First-principles data

## GeSiO4 (C2)
PBEsol results
remark: doubtful
mean nearest-neighbour distance: 1.650 angstrom

## EuZnSbF (P4/nmm)
PBEsol results
net magnetization: 1.73 Bohr magnetons per atom

## CoCu4Ag4 (#139)
HISS results
remark: not the ground state
theoretical band gap Eg: 0.00 eV

## Ga4S2Se3Te (Pm)
rev-vdW-DF2 results
density: 5.077 g/cm³
mean nearest-neighbour distance: 2.424 angstrom
a-axis lattice constant: 6.585 angstrom
lattice parameter b: 3.654 angstrom
c lattice constant: 9.621 angstrom
conventional unit cell angle β: 91.61 degrees

## NpAl3 (#221), +4.5% uniaxial strain along [110]
PBEsol results
remark: not the ground state
DOS within ~0.2 eV of EF: 1.852 states/eV per atom
mean carrier speed at the Fermi energy: 1.264 10⁵ m/s
degree of spin polarisation around EF: 70.87 %
largest local spin magnetic moment μ_spin: 3.335 μ_B
strain energy: 15.16 meV per atom
uniaxial normal stress (compression negative): 5.296 GPa
observed: unstrained NpAl3 (Pm-3m): ordered moment 1.3 μB (polycrystal, for Np, neutron diffraction and 237Np Mössbauer spectroscopy)

## perovskite YRuO3
PBEsol results
theoretical band gap Eg: 0.00 eV
observed: band gap 0.07 eV (temperature dependence of resistivity)

## TaSiCSn (#25)
MACE-MPA-0 (machine-learned potential) results
lowest zone-center optical phonon frequency (negative if imaginary): -38.20 1/cm

## LaMnCuP2 (#22)
SOGGA results
net magnetization: 0.34 Bohr magnetons per atom

## InAl3Te4 (#186)
TASK results
absorption edge at α = 10 μm⁻¹: 3.373 eV
reflectance (589 nm): 21.40 %
refractive index n (λ = 589 nm): 2.721
optical extinction coefficient at a wavelength of 589 nm: 0.000
refractive index n (λ = 193 nm): 1.873
optical extinction coefficient at a wavelength of 193 nm: 2.362

## Pt3Ge (#140), at 9 GPa
vdW-DF-cx results
remark: doubtful: the average over energy may be far from the value at the Fermi level itself, and can even change the other way
DOS within ~0.2 eV of EF: 0.248 states/eV per atom

## InGaN2 (#166)
SevenNet-0 (machine-learned potential) results
formation energy from the elements: 0.11 eV atom⁻¹

## AlGaN2 (P-3m1)
r²SCAN results
electron effective mass: 0.36 mₑ

## Na2SnSeTe (#11)
PET-OMat-S (machine-learned potential) results
VRH shear modulus G: 7.20 GPa
Hill Young's modulus EH: 18.18 GPa
νH: 0.262
polycrystalline P-wave velocity: 2.474 km s⁻¹
polycrystalline transverse sound velocity: 1.405 km s⁻¹
θD^el: 143.8 K

## Cu3AsS4 (#42)
r²SCAN results
absorption edge at α = 10 μm⁻¹: 0.808 eV
reflectance (589 nm): 29.68 %
refractive index n (λ = 589 nm): 3.103
optical extinction coefficient at a wavelength of 589 nm: 0.904
refractive index n (λ = 193 nm): 2.428
optical extinction coefficient at a wavelength of 193 nm: 1.282
observed: Cu3AsS4 (enargite, Pmn21): refractive index 3.089 (middle principal value)

## CoRuCu10 (#6)
PBEsol results
remark: doubtful
net magnetization: 0.12 Bohr magnetons per atom

## K2Cu2CrTe4 (#12)
PBEsol+DMFT results
theoretical band gap Eg: 0.00 eV

## NaBaCoH6 (#216)
LDA results
theoretical band gap Eg: 1.66 eV

## B6NP5 (#25)
DD-RSH-CAM results
absorption edge at α = 10 μm⁻¹: 4.202 eV
reflectance (589 nm): 24.75 %
refractive index n (λ = 589 nm): 2.980
optical extinction coefficient at a wavelength of 589 nm: 0.005
refractive index n (λ = 193 nm): 4.479
optical extinction coefficient at a wavelength of 193 nm: 1.802

## Cs3Rb3Bi2 (P3m1), +1.6% biaxial strain in the (0001) plane
HSE06 results
volume: 57.1 A^3/atom

## SnO2 (Fm-3m), on the lattice of PbO2
LDA results
DOS within ~0.2 eV of EF: 0.326 states/eV per atom
mean carrier speed at the Fermi energy: 1.639 10⁵ m/s

## C12H8N2O4 (#2)
HSE06+D3 results
theoretical band gap Eg: 3.42 eV

## CaCoS2O8 (#12), -0.5% uniaxial strain along [100]
r²SCAN results
net magnetization: 0.25 Bohr magnetons per atom

## MnFe8Pt2Pd (#38)
r²SCAN+rVV10 results
remark: not the ground state
degree of spin polarisation around EF: -64.51 %
largest local spin magnetic moment μ_spin: 3.851 μ_B

## Cu3Se2 (#155)
HISS results
DOS within ~0.2 eV of EF: 0.483 states/eV per atom